We ran r2SCAN on Pt₃ZrSe₈ (P2/m, monoclinic) (biaxially strained by -0.8% in the (001) plane) and found that its D(E) averaged from about 0.4 eV below to about 0.4 eV above EF is 0.191 states/eV per atom.

When tetragonal lithium indium oxide (biaxially strained by -2.4% in the (001) plane) is calculated with PBEsol (remark: without LO-TO splitting), the highest-frequency Γ mode without LO–TO splitting is 612 cm-1.

When Fe5NiSnGe (Amm2) is calculated with PBEsol, the D(E) averaged from about 0.2 eV below to about 0.2 eV above EF is 0.699 states/eV per atom, the spin polarization ratio near the Fermi energy is -17.64 % and the maximum atom-resolved spin moment is 2.306 Bohr magnetons.

We ran AM05 on HfNbSiGe (Pmmm, orthorhombic) (at a pressure of 10 GPa) and found that its D(E) averaged from about 0.2 eV below to about 0.2 eV above EF is 0.393 states/eV per atom.

We ran PBE+D3(BJ) on GaBaLiF₆ (P3̄1m, trigonal) (remark: doubtful: it includes the strain energy of another functional's geometry) and found that its E_f is -2.88 eV/atom.

When In2Ga2SeTe3 (Fmm2) (-3% biaxial strain in the (100) plane) is calculated with r2SCAN, the mean atomic volume is 28.7 Å^3/atom.

When CuBr (F-43m) at ambient pressure is measured, the volume is 23.09 Å³/atom (diffraction). We ran PBEsol on SC16 copper(I) bromide (at a pressure of 6 GPa) and found that its mean atomic volume is 18.0 Å^3/atom.

When Ge₂As₂Te₅ (P3m1, trigonal) is calculated with revTPSS, the theoretical E_gap is 0.00 eV.

We ran PET-OMat-S (machine-learned potential) on CuAu-I ordered In₀.₅Ga₀.₅As and found that its C44 is 37.33 GPa, its VRH Poisson's ratio is 0.265, its estimated Vickers hardness (empirical correlation) is 4.368 GPa, its aggregate compressional wave velocity VP is 4.167 km s⁻¹, its shear sound speed (polycrystalline) is 2.358 km s⁻¹ and its ΘD (elastic) is 261.3 K.

When CSi₇ (Amm2, orthorhombic) (biaxially strained by +2.4% in the (100) plane) is calculated with GFN1-xTB (tight binding), the D(E) averaged from about 0.2 eV below to about 0.2 eV above EF is 0.136 states/eV per atom, the strain energy is 13.19 meV atom⁻¹ and the half-trace of the in-plane stress tensor (compression negative) is 4.515 GPa.

We ran PBE+D3(BJ) on CuHgBr₂ (P4̄m2, tetragonal) and found that its D(E) averaged from about 0.2 eV below to about 0.2 eV above EF is 0.617 states/eV per atom and its ⟨vF⟩ is 2.418 10⁵ m/s.

We ran PBE on ordered In₀.₄Al₀.₆As (C2, monoclinic) (biaxially strained by +2% in the (001) plane) and found that its hole eff. mass (directional harmonic avg.) is 0.110 m_0, its strain energy is 6.735 meV atom⁻¹ and its half-trace of the in-plane stress tensor (compression negative) is 2.059 GPa.